Simulation summary

A neutral Zn vacancy defect (next to 1 S, 1 Se and 2 Te) in Zn6S3Se2Te [Cm, monoclinic] (36-atom supercell, referenced to the pure elements) was studied in PET-MAD-S 1.6 (machine-learned potential), where its defect formation energy equals 2.35 eV. Within MACE-MPA-0 (machine-learned potential), Pt5Pd3 [P4/mmm] is found to have an elastic constant C44 of 77.73 GPa, a Poisson's ratio (Hill average) of 0.376, a longitudinal speed of sound in a polycrystal of 4.106 km/s, a transverse speed of sound in a polycrystal of 1.832 km/s and an elastic Debye temperature of 246.7 K. Hf4VN4 [I4/m] was studied in r2SCAN, where its lattice constant a equals 6.941 Å, its lattice constant c equals 4.534 Å, its density equals 12.48 g/cm³, its mean distance to the nearest neighbour equals 2.172 Å and its shortest distance between two atoms equals 2.170 Å. P substituting for Se in Sr3SeTe2 [C2/m] (1 in 5) was studied in HSE06 (remark: doubtful: it includes the strain energy of another functional's geometry), where its substitution energy equals 3.27 eV. Within HSE06, Al4InSb5 [I-4m2, tetragonal] is found to have a volume of 30.4 Å³ per atom. AlYCO (11-20) [R-3m, rhombohedral] (6.9 Å thin film) was studied in HSEsol, where its ionization potential equals 3.84 eV. Within LDA, Te replacing S in GaAg2CaS4 [I-42m, tetragonal] (1 out of 16) (remark: doubtful: it includes the strain energy of another functional's geometry) is found to have a substitution energy of 1.06 eV. Within LDA, the (001) surface of CaRu4Sn6 [I-42m] (4.9 Å film) is found to have a calculated band gap of 0.00 eV. Zn5MnZr6 [Immm, orthorhombic] was studied in PBEsol, where its energy of formation equals -0.26 eV per atom. Neutral interstitial Al in Al3ZrSc12 [P4/mmm, tetragonal] (32-atom simulation cell) was studied in r2SCAN, where its largest shift of a host atom equals 0.778 Å. wolframite-type MoZnO4 (001) (9.7 Å thin film) was studied in HSEsol, where its calculated band gap equals 4.62 eV. Experiment gives bulk MoZnO4 (P2/c) a band gap of 3.17 eV (powder, diffuse reflectance). Within r2SCAN+D3(BJ)-ATM, Li3K2CsSe3O12 [Imm2, orthorhombic] is found to have a calculated band gap of 4.79 eV.